Computed values

BEEF-vdW gives FeCo₂Pt₅Ni₂ (P4/mmm, no. 123) (remark: doubtful: it includes the strain energy of another functional's geometry) a ΔH_f of -0.09 eV per atom.

r2SCAN+D3(BJ) predicts that the (10-10) surface of Ca3CuIn3Si2 (P-62m) (6.2 Å film) has an E_vac − E_F of 3.49 eV.

r2SCAN gives a (100) surface slab of Ti₂PtNi₂ (~10 Å thick, indexed on the ordered crystal's axes, outermost Ni replaced by Pd) an E_vac − E_F of 3.95 eV.

PBEsol predicts that a (0001) slab of Ca₂IrZn₆ (P-3m1, no. 164) (6.0 Å slab) has a surface energy of 1.05 J m-2.

HSE06 predicts that a (10-10) slab of CsK₂At₃ (P-3m1, no. 164) (18.1 Å slab) has a calculated min. direct gap of 3.011 eV.

HSE06 predicts that a (11-20) slab of CdZn₄S₂Se₃ (R3m, no. 160) (7.9 Å slab) has an ionization potential (IP) of 6.48 eV.

LDA gives a neutral Mo-site vacancy (V(Mo)) in BaMo₆Te₈ (R-3, no. 148) (30-atom cell, chemical potentials of the pure elements) (remark: doubtful: it includes the strain energy of another functional's geometry) a formation energy E_f of 2.14 eV.

PET-OMat-S (machine-learned potential) predicts that Pd replacing Au (Pd(Au)) (site 1 of 2) in Sr₄Au₃Bi (I4/mmm, no. 139) (substitution level 1/15) has a substitutional energy of 0.64 eV.

HSE06 gives a (100) film of HfGeTe (about 10 Å thick, with Si for the outermost Ge) a density of electronic states g(E) within roughly 0.2 eV on either side of the Fermi level of 0.233 states/eV per atom.

HSE06 predicts that the (010) surface of La2RuFeSi4 (Amm2) (6.3 Å film) has a calculated band gap of 0.00 eV.

vdW-DF predicts that the (100) surface of α-Sr2VO4 (I4/mmm) (7.6 Å film) has a magnetic moment per atom of 0.14 μB per atom.

PBEsol gives LiCaMgSiN₃ (C2/m, no. 12) a calculated band gap of 2.92 eV. When LiCaMgSiN3 (C2/m) is measured, the band gap is 4.6 eV (powder, doped, UV/vis reflectance edge).

HSE06 gives a neutral Al interstitial (Alᵢ) in Y₄AlCl₅ (P-1, no. 2) (cell size N_atoms = 30) a density of electronic states g(E) within roughly 0.4 eV on either side of the Fermi level of 0.308 states/eV per atom.

MVS predicts that Cl substituting for F in BaRhF6 (R-3m) (1 in 18) (remark: doubtful: the cells may differ in a second way, such as a distortion that only some of them made, so their differences needn't come from the stated change) has a density of electronic states g(E) within roughly 0.4 eV on either side of the Fermi level of 0.476 states/eV per atom and a spin polarization ratio near the Fermi energy of -88.15 %.

HSE06 gives neutral antisite S on the Re sublattice (site 1 of 2) in Mo3Re2S7Te3 (Cm, #8) (30-atom cell) a calculated ε(lowest unoccupied) − ε(highest occupied) of 0.000 eV.

AM05 predicts that the (100) surface of Co2Ni3Al2 (C2/m) (7.5 Å film) (remark: doubtful: it includes the strain energy of another functional's geometry) has a surface energy of 2.77 J m-2.

LDA predicts that a (001) slab of AgAuTe (C2/m, no. 12) (22.2 Å slab) (remark: doubtful) has an E_vac − E_F of 5.14 eV.

HSE06 predicts that Cd4SSe3 (Pm) has a unit-cell parameter a of 7.453 Å, a b-axis length of 4.303 Å and a unit cell dimension c of 14.02 Å.

r2SCAN predicts that V₅MnSi₂ (P-4m2, no. 115) (remark: doubtful: the average over energy may be far from the value at the Fermi level itself, and can even change the other way) has a density of electronic states g(E) within roughly 0.4 eV on either side of the Fermi level of 0.791 states/eV per atom.

r2SCAN gives Zr substituting for Hf in Hf6NO (P-31c) (8.33% Zr) a density of electronic states g(E) within roughly 0.4 eV on either side of the Fermi level of 0.490 states/eV per atom.

PBEsol predicts that a (010) surface slab of VRh₅ (~11 Å thick, outermost Rh replaced by Ru) has an E_vac − E_F of 4.82 eV.

r2SCAN predicts that a (110) slab of IrRh (Pmmn, no. 59) (11.0 Å slab) has a density of electronic states g(E) within roughly 0.2 eV on either side of the Fermi level of 1.216 states/eV per atom.

HSE06 gives neutral Zr on the Pd site (Zr(Pd)) in ZrPdSb (Pnma, no. 62) (24-atom cell, chemical potentials of the pure elements) (remark: doubtful: it includes the strain energy of another functional's geometry) a formation energy E_f of 1.48 eV.

r2SCAN predicts that a (101) slab of MgLa₄Cu (P4/mmm, no. 123) (10.6 Å slab) has a mean nearest-neighbour (NN) spacing of 3.123 Å, a film thickness measured between the outermost atomic centers of 9.608 Å and a min. internuclear distance of 2.877 Å.

r2SCAN predicts that a (010) surface slab of TiCoNi₂Al₂ (~12 Å thick, indexed on the ordered crystal's axes, outermost Al replaced by Si) has a density of electronic states g(E) within roughly 0.2 eV on either side of the Fermi level of 0.584 states/eV per atom.

HSEsol gives ordered K₀.₂Na₀.₈I (I4/mmm, no. 139) a calculated band gap of 4.44 eV.

HISS gives a (001) slab of orthorhombic yttrium indium oxide (8.2 Å slab) a calculated min. direct gap of 4.180 eV.

HSE06 predicts that a (001) slab of NaO₂Cl (C2/c, no. 15) (11.4 Å slab) has a calculated min. direct gap of 4.504 eV.

optB88-vdW predicts that Sb replacing Bi (Sb(Bi)) (site 1 of 2) in NaScBi₂O₆ (R3, no. 146) (substitution level 1/8) has a calculated largest gap near E_F of 0.983 eV and a calculated ε(lowest unoccupied) − ε(highest occupied) of 0.983 eV.

PBEsol gives a (110) surface slab of MgNbCo₂ (~9 Å thick, outermost Co replaced by Ir) an E_vac − E_F of 4.26 eV.

HSE06 predicts that BeZn₂Hg₂Te₅ (Pm, no. 6) has a median optical transition energy of 4.725 eV.

r2SCAN gives Mg₂RhAu (Fm-3m, no. 225) a ΔH_f of -0.56 eV per atom.